Task: estimate the r2SCAN+rVV10 result for CoTi2O5 (space group Cmcm).
Answer: mass per unit volume 4.32 g/cm3, signed distance to the hull of all other phases (positive above) 9 meV atom⁻¹ and cohesive energy 6.47 eV atom⁻¹

Task: estimate the DD-r2SCANH with spin-orbit coupling result for Hg$_3$Te$_2$Cl$_2$ (space group No. 199).
Answer: theoretical energy gap 2.99 eV
Measurements on it find a band gap of 2.63 eV (295 K, absorption edge).